DFT results

NaFeSe2 (C2221) by LDA (remark: doubtful: it includes the strain energy of another functional's geometry) → formation energy -0.5 eV per atom
C2Si3O10 (C2) by PBE → formation energy -2.0 eV per atom
SbVSe4, sheet by PBE → formation energy -0.4 eV per atom
Pb2Zn3SeTe4 (Imm2) by LDA → formation energy -0.3 eV per atom
intermetallic RuCo2Cu (C2/m) by SevenNet-0 (machine-learned potential) (remark: not the ground state) → formation energy 0.2 eV per atom
rock-salt GeS (Fm-3m) by MACE-MPA-0 (machine-learned potential) (remark: doubtful: it includes the strain energy of another functional's geometry) → formation energy -0.2 eV per atom; vs measured: GeS (Pnma): formation enthalpy = -69 kJ/mol (298 K)
lutetium sulfide (LuS) (F-43m) by r2SCAN+D3(BJ) → formation energy -1.8 eV per atom; vs measured: LuS (Fm-3m): formation enthalpy = -416.6 kJ/mol (powder, 298 K, Knudsen effusion mass spectrometry with Gibbs-Duhem integration)
Sn2SSe (P4/nmm) by PBEsol → formation energy -0.4 eV per atom
Ti2NbMoSi4 (Pmm2) by PBEsol (remark: doubtful: it includes the strain energy of another functional's geometry) → formation energy -0.5 eV per atom
barium calcium zirconium oxide (BaCaZr2O6) (I-42m) by PBE → formation energy -3.3 eV per atom
intermetallic TaWMo2 (P2/m) by r2SCAN (remark: doubtful: it includes the strain energy of another functional's geometry) → formation energy -0.1 eV per atom
Nb3CP2 (R32) by PET-OMat-S (machine-learned potential) → formation energy -0.5 eV per atom
Li2Bi2Se3S (Imm2) by PET-MAD-S 1.6 (machine-learned potential) → formation energy -0.8 eV per atom
intermetallic CoNiCuAl (P4mm) by PBEsol → formation energy -0.1 eV per atom
iron tantalum selenide (FeTaSe4) (Cmmm) by vdW-DF (remark: not the ground state; doubtful: it includes the strain energy of another functional's geometry) → formation energy -0.3 eV per atom
zinc-blende AlN by PBE+D3(BJ) (remark: doubtful: it includes the strain energy of another functional's geometry) → formation energy -1.5 eV per atom; vs measured: AlN (hexagonal, P63mc): formation enthalpy = -318 kJ/mol (298 K)